Simulation summary

With vdW-DF-cx, we obtain for rhombohedral CaZnSn2O6 (space group R3, #146) a calculated E_g^dir of 1.985 eV.
With GW (G0W0 from PBE), we obtain for SiS2-type BeI2 a calculated bandgap energy of 5.62 eV.
With PBEsol, we obtain for orthorhombic K2Ag8Te3Se3 (space group Pmm2, #25) a formation energy from the elements of -0.27 eV per atom.
With PET-OMat-S+D3(BJ) (machine-learned potential), we obtain for zinc-blende HfC (-1.5% [001] uniaxial strain) an energy difference ΔE with respect to the unstrained lattice of 1.008 meV/atom and a uniaxial tensile stress (negative in compression) of -1.208 GPa.
Calculations on a two-dimensional structure of GeSe with PBE yield an ionization potential of 4.80 eV.
With PET-OMat-S (machine-learned potential), we obtain for tetragonal BaFe2As2 (space group I4/mmm, #139) (P = 20 GPa) an average volume per atom of 16.4 Å³ per atom. Experimentally, BaFe2As2 (Fmmm) at ambient pressure has a volume of 20.28 Å³/atom (100 K, diffraction).
With LDA, we obtain for LiAsF6 (space group R-3) (+1.6% biaxial strain in the (0001) plane) (remark: doubtful: the pseudopotential, basis or grid may have caused an error) an average volume per atom of 10.8 Å³ per atom.
Calculations on epsilon-FeSi (space group P213) (-0.8% uniaxial strain along [111]) with r2SCAN yield a lowest q = 0 optical phonon frequency ν_opt (minus sign if imaginary) of 233.1 cm-1.
With PET-OMAD-S+D3(BJ) (machine-learned potential), we obtain for monoclinic Sc5AlN6 (space group C2/m, #12) (uniaxially strained by +2.25% along [100], zero transverse strain) an energy difference ΔE with respect to the unstrained lattice of 7.141 meV/atom and a uniaxial tensile stress (negative in compression) of 9.631 GPa.
With MACE-MPA-0 (machine-learned potential), we obtain for hexagonal NbRh2 (space group P6422, #181) (P = 4.5 GPa) an average volume per atom of 15.3 Å³ per atom.
Calculations on wurtzite LiF (space group P63mc) (+2% biaxial strain in the (11-20) plane) with PBEsol yield an a-axis lattice constant of 3.130 angstrom, a lattice parameter c of 4.897 angstrom, a density ρ of 2.116 g cm⁻³, an average distance from each atom to its closest neighbor of 1.873 angstrom, a minimum first-shell coordination distance d_min of Li of 1.873 angstrom and a d_max from Li to its first coordination shell of 1.888 angstrom. In experiments on unstrained LiF (Fm-3m), the density is 2.635 g/cm³ (298 K).
With HSE06@PBE, we obtain for kieserite-type MgH2SeO5 (space group C2/c) (+1.5% uniaxial strain along [010]) a calculated bandgap energy of 5.41 eV.
With MACE-MPA-0 (machine-learned potential), we obtain for orthorhombic Ag3In3Sb2 (space group Pmm2, #25) a lowest q = 0 optical phonon frequency ν_opt (minus sign if imaginary) of 19.51 cm-1.
Calculations on tetragonal ZrPtGe (space group P42/mmc, #131) with PET-MAD-S 1.6 (machine-learned potential) yield a relative energy vs. F-43m ordering of 381.8 meV/atom.
Calculations on cubic Zn4Te3S (space group P-43m, #215) (-2.4% (001) biaxial strain) with PBEsol yield a density ρ of 5.611 g cm⁻³, an average distance from each atom to its closest neighbor of 2.453 angstrom, a minimum first-shell coordination distance d_min of Te of 2.591 angstrom, a d_max from Te to its first coordination shell of 2.597 angstrom and a strain perpendicular to the (001) plane of 2.660 %.
With PBEsol, we obtain for cubic CaMgFeH6 (space group F-43m, #216) (-0.75% (110) biaxial strain) an energy difference ΔE with respect to the unstrained lattice of 0.638 meV/atom and an average in-plane normal stress (+ tensile, − compressive) of -1.196 GPa.